Calculated properties

| formula | symmetry | case | theory | result | measured |
|---|---|---|---|---|---|
| MgCd4Te2Se3 | P1 | on the lattice of MgZn4Te2Se3 | HSE | calculated lowest direct bandgap 2.223 eV | - |
| rhombohedral K3Ag3Sb2 (potassium silver antimonide) | R-3m | - | DD-RSH-CAM | calculated lowest direct bandgap 1.981 eV | - |
| tetragonal LiO (lithium peroxide) | P42/mnm | - | MS2 | calculated lowest direct bandgap 4.123 eV | LiO (P63/mmc): optical gap = 3.0 eV (powder, 295 K, UV/Vis diffuse reflectance) |
| monoclinic Mg3Zn3SnO8 (magnesium zinc tin oxide) | C2/m | - | DD-RSH-CAM | calculated lowest direct bandgap 5.452 eV | - |
| trigonal K6 O2 S1 | P-31m | P = 6 GPa | SG4 | calculated lowest direct bandgap 1.715 eV | - |
| Zn2Hg3Te5 | I-4m2 | - | r²SCAN0 | calculated lowest direct bandgap 1.468 eV | - |
| orthorhombic ScAlO3 (scandium aluminate) | Pmc21 | - | GW (G0W0@HSE06) | calculated lowest direct bandgap 6.553 eV | - |
| tetragonal Ba2 F1 O3 Sc1 | P4/nmm | uniaxially strained by -2.4% along [001], zero transverse strain | HSEsol | calculated lowest direct bandgap 5.242 eV; elastic strain energy 4.461 meV/atom; uniaxial tensile stress (negative in compression) -3.881 GPa | - |
| NaLi2P | Fm-3m | - | r²SCAN | calculated lowest direct bandgap 3.197 eV | - |
| tetragonal Bi1 O1 Se1 | I4/mmm | P = 4 GPa | EV93 | calculated lowest direct bandgap 0.905 eV | - |
| CdO | R3m | +2% uniaxial strain along [0001], other dimensions held | B3LYP+SOC | calculated lowest direct bandgap 1.329 eV; elastic strain energy 2.868 meV/atom; uniaxial tensile stress (negative in compression) 2.717 GPa | unstrained CdO (phase not stated): smallest direct gap = 2.28 eV (100 K, thermoreflectance) |
| 1T-hafnium diselenide | P-3m1 | [11-20] axis strained uniaxially by -0.8% | HSE06+D3(BJ) | calculated lowest direct bandgap 2.001 eV; elastic strain energy 0.647 meV/atom; uniaxial tensile stress (negative in compression) -1.042 GPa | unstrained HfSe2 (1T, P-3m1): smallest direct gap = 2.02 eV (reflectivity) |
| tetragonal ordered Sc0.5In0.25Al0.25N | P4mm | (001)-plane biaxial strain: +2.25% | TASK | calculated lowest direct bandgap 1.266 eV | - |
| CaYAgS3 | C2/m | - | DSH | calculated lowest direct bandgap 2.166 eV | - |
| Zn2OSe | I-42d | - | GGA-PBEsol | calculated lowest direct bandgap 0.612 eV | - |
| ZnSiN2 | I-42d | - | GW (G0W0@r²SCAN) | calculated lowest direct bandgap 4.964 eV | - |
| orthorhombic ordered Sn0.5Ge0.5O2 | Pmmm | - | GGA-PBEsol | calculated lowest direct bandgap 0.732 eV | - |
| monoclinic Mg3CdHg2Te6 (magnesium cadmium mercury telluride) | C2/m | - | DSH | calculated lowest direct bandgap 2.010 eV | - |
| triclinic Br2 I4 In1 K2 Sc1 | P-1 | same cell size and shape as Rb2ScInI4Br2 | HSE | calculated lowest direct bandgap 3.014 eV | - |
| monoclinic Bi1 In2 S2 Sb1 | Cm | - | rVV10 | calculated lowest direct bandgap 0.600 eV | - |
| tetragonal ordered In0.25Ga0.25Al0.5P | P-4m2 | - | r²SCAN0 | calculated lowest direct bandgap 3.243 eV | - |
| rhombohedral ordered CdS0.25Te0.75 | R3m | - | B1WC | calculated lowest direct bandgap 1.015 eV | - |
| rhombohedral Cu3 S3 Te1 V1 | R3m | - | LDA+U | calculated lowest direct bandgap 1.426 eV | - |
| rhombohedral Sc2ZnSnO6 (scandium zinc tin oxide) | R3 | uniaxially strained by +2% along [0001], zero transverse strain | GW (G0W0@r²SCAN) | calculated lowest direct bandgap 5.003 eV | - |
| monoclinic ordered Cd0.5Hg0.5Se0.5Te0.5 | Pm | [001] axis strained uniaxially by -0.8% | HSE | calculated lowest direct bandgap 0.498 eV; elastic strain energy 0.296 meV/atom; uniaxial tensile stress (negative in compression) -0.369 GPa | - |
| monoclinic Na2AcScSe4 (sodium actinium scandium selenide) | P2/m | - | DD-RSH-CAM | calculated lowest direct bandgap 3.066 eV | - |
| SrMgTe2 | R-3m | - | LDA | calculated lowest direct bandgap 1.814 eV | - |
| rhombohedral CsNbCl6 (cesium hexachloroniobate(V)) | R-3 | - | GGA-PBEsol | calculated lowest direct bandgap 2.315 eV | - |
| tetragonal Al2SnSe (aluminum tin selenide) | I-42d | - | TM | calculated lowest direct bandgap 1.331 eV | - |
| orthorhombic Ge1 O4 Ti1 | Cmmm | [001] axis strained uniaxially by -1.5% | DSH | calculated lowest direct bandgap 3.789 eV | - |
| trigonal lithium niobate | - | (0001)-plane biaxial strain: +0.5% | HSE | calculated lowest direct bandgap 5.090 eV | unstrained LiNbO3 (R3c): smallest direct gap = 4.3 eV (single crystal, 298 K, direct transition) |
| tetragonal Au1 O2 Rb5 Te1 | P4/mmm | - | PBEsol+D3 | calculated lowest direct bandgap 1.437 eV | - |